DFT results

crystal, space group, system, method, remark, result, expt.
wurtzite AlN, -, +1% biaxial strain in the (10-10) plane, PW91, -, CBM effective mass 0.29 m₀, -
Li2HgBi, "F-43m, No. 216", -, DFT-PBEsol, -, frequency of the lowest Γ-point optical mode (negative values denote imaginary frequencies) 62.38 cm-1, -
LiSb3O8, "P21/c, No. 14", at 6 GPa, DFT-PBEsol, -, calculated band gap 1.4 eV, -
MnFeTe2, "P-3m1, No. 164", -1% biaxial strain in the (0001) plane, r²SCAN+rVV10, -, DOS within ~0.2 eV of EF 0.307 states/eV per atom; spin polarization P close to the Fermi level 72.32 %; maximum local spin moment 3.877 Bohr magnetons, -
Li3Ag3Sn2, R3m, +1% uniaxial strain along [1-100], PBE+D3, -, calculated band gap 0.0 eV, -
Cu2MnN2, "P-3m1, No. 164", -, DFT (r2SCAN), -, volume 10 Å³/atom, -
Lu3ZrN4, Pm-3m, -, DFT-PBE, -, ΔHf -1.8 eV per atom, -
Hf3Mo2WC3N3, "P31m, No. 157", +1% biaxial strain in the (0001) plane, DFT-PBEsol, -, volume 11 Å³/atom, -
GaAl2AsSb2, "Imm2, No. 44", at 1.5 GPa, DFT (r2SCAN), without LO-TO splitting, highest phonon wavenumber at q = 0 (without LO–TO splitting) 362 cm-1, -
Cu2ZnSnS4, "I-42m, No. 121", +0.8% uniaxial strain along [001], DFT-PBEsol, -, "energy difference ΔE with respect to the unstrained lattice 0.178 meV/atom; uniaxial stress (+ tensile, − compressive) 0.425 GPa", -
bct Sn, "I4/mmm, No. 139", -, rSCAN, -, volume 27 Å³/atom, volume 29.51 Å³/atom (diffraction)
TiO2, "P6222, No. 180", -, Buckingham (force field), -, volume 21 Å³/atom, TiO2 (P42/mnm): volume 10.39 Å³/atom (diffraction)
Bi2Te3, R-3m, -, DFT (LDA), doubtful: it includes the strain energy of another functional's geometry, ΔHf -0.2 eV per atom, "formation enthalpy -78.7 kJ/mol (hexagonal, 298 K)"
HfSiO4, "Cmmm, No. 65", -, DFT-PBEsol, -, "calculated direct gap Eg,dir 1.724 eV", -
Mg4ZrSiO8, "C2/m, No. 12", -, DFT-PBE, -, static dielectric constant ε0 16, -
VTa, "Cmmm, No. 65", -, MACE-MPA-0 (machine-learned potential), -, frequency of the lowest Γ-point optical mode (negative values denote imaginary frequencies) 142.1 cm-1, -